DFT results

Experiment gives Pd (Fm-3m) a shear modulus of 44.1 GPa (polycrystal, 293 K), a Young's modulus of 123 GPa (fcc), a C11 of 227.1 GPa (single crystal, 300 K), a C12 of 176 GPa (single crystal, 300 K) and a C44 of 71.7 GPa (fcc, 298 K). When palladium is calculated with LDA, the shear modulus (VRH average) is 54.49 GPa, the Hill-averaged Young's modulus is 151.7 GPa, the elastic stiffness c11 is 269.7 GPa, the elastic stiffness c12 is 215.9 GPa, the elastic stiffness c44 is 87.08 GPa and the highest phonon frequency at q = 0 for the cell used in the calculation is 237.9 cm^-1.
In the lab, Mg (P63/mmc) shows a Young's modulus of 43.6 GPa and a Poisson's ratio of 0.29 (isotropic). In the lab, Mg (hcp, P63/mmc) shows a shear modulus of 17.2 GPa. We ran PET-MAD-S 1.6 (machine-learned potential) on body-centered cubic magnesium metal and found that its shear modulus (VRH average) is 16.61 GPa, its Hill-averaged Young's modulus is 43.37 GPa, its elastic stiffness c11 is 40.90 GPa, its elastic stiffness c12 is 35.26 GPa, its elastic stiffness c44 is 42.81 GPa and its isotropic Poisson ratio (VRH) is 0.305.
We ran MACE-MPA-0 (machine-learned potential) on Ga2CO [P3m1] and found that its shear modulus (VRH average) is 50.01 GPa, its Hill-averaged Young's modulus is 131.2 GPa, its elastic stiffness c11 is 190.3 GPa, its elastic stiffness c12 is 87.69 GPa, its elastic stiffness c13 is 69.42 GPa and its elastic stiffness c33 is 214.6 GPa.
When ScMnAu4 [C2/m] is calculated with MACE-MPA-0 (machine-learned potential), the shear modulus (VRH average) is 45.31 GPa, the Hill-averaged Young's modulus is 120.8 GPa, the isotropic Poisson ratio (VRH) is 0.334, the longitudinal acoustic velocity (polycrystalline average) is 3.653 km/s, the isotropic aggregate V_S is 1.825 km/s and the elastic Debye temperature θ_D is 232.3 K.
We ran PET-OMat-S (machine-learned potential) on In2Al4As5P [Cm] and found that its shear modulus (VRH average) is 35.05 GPa, its Hill-averaged Young's modulus is 88.61 GPa, its highest phonon frequency at q = 0 for the cell used in the calculation is 402.9 cm^-1, its mixing enthalpy with respect to Cm In6As5P and Cm Al6As5P is 5.601 meV per atom, its isotropic Poisson ratio (VRH) is 0.264 and its Vickers hardness (empirical model) is 5.292 GPa.
We ran MACE-MPA-0 (machine-learned potential) on GaAl4As5 [Imm2] and found that its shear modulus (VRH average) is 34.84 GPa and its Hill-averaged Young's modulus is 91.38 GPa.
We ran PBEsol on Na4HF3 [Pm-3m] and found that its shear modulus (VRH average) is 28.68 GPa, its Hill-averaged Young's modulus is 70.25 GPa, its mixing enthalpy with respect to Fm-3m NaF and Fm-3m NaH is 3.896 meV per atom, its isotropic Poisson ratio (VRH) is 0.225, its longitudinal acoustic velocity (polycrystalline average) is 5.727 km/s and its isotropic aggregate V_S is 3.412 km/s.
We ran EAM (force field) on Co4AlFe3 [Im-3m] and found that its shear modulus (VRH average) is 67.26 GPa, its Hill-averaged Young's modulus is 178.1 GPa and its mixing enthalpy with respect to Pm-3m CoFe and Pm-3m CoAl is -64.09 meV per atom.
When Zr3VN4 [Cmmm] is calculated with MACE-MPA-0 (machine-learned potential), the shear modulus (VRH average) is 112.3 GPa, the Hill-averaged Young's modulus is 286.5 GPa, the highest phonon frequency at q = 0 for the cell used in the calculation is 490.1 cm^-1, the isotropic Poisson ratio (VRH) is 0.276, the longitudinal acoustic velocity (polycrystalline average) is 7.249 km/s and the isotropic aggregate V_S is 4.033 km/s.
We ran MACE-MPA-0+D3(BJ) (machine-learned potential) on Ga2In2Al4Te3Se5 [Pm] and found that its shear modulus (VRH average) is 14.66 GPa, its Hill-averaged Young's modulus is 37.19 GPa, its highest phonon frequency at q = 0 for the cell used in the calculation is 348.5 cm^-1, its mixing enthalpy with respect to Pm In6Ga2Te3Se5 and Pm Al6Ga2Te3Se5 is -3.694 meV per atom and its isotropic Poisson ratio (VRH) is 0.268.
When Ta3Nb2VAsP5 [Cm] is calculated with MACE-MPA-0 (machine-learned potential), the shear modulus (VRH average) is 119.5 GPa, the Hill-averaged Young's modulus is 299.1 GPa, the highest phonon frequency at q = 0 for the cell used in the calculation is 357.6 cm^-1 and the mixing enthalpy with respect to Cm Ta3Nb3AsP5 and Cm Ta3V3AsP5 is -4.397 meV per atom.
When Al3Pt2Pd2Ge [P1] is calculated with MACE-MPA-0 (machine-learned potential), the shear modulus (VRH average) is 53.85 GPa, the Hill-averaged Young's modulus is 144.2 GPa, the highest phonon frequency at q = 0 for the cell used in the calculation is 286.9 cm^-1, the mixing enthalpy with respect to R3 Pd4Al3Ge and R3 Pt4Al3Ge is -26.21 meV per atom, the isotropic Poisson ratio (VRH) is 0.339 and the longitudinal acoustic velocity (polycrystalline average) is 4.570 km/s.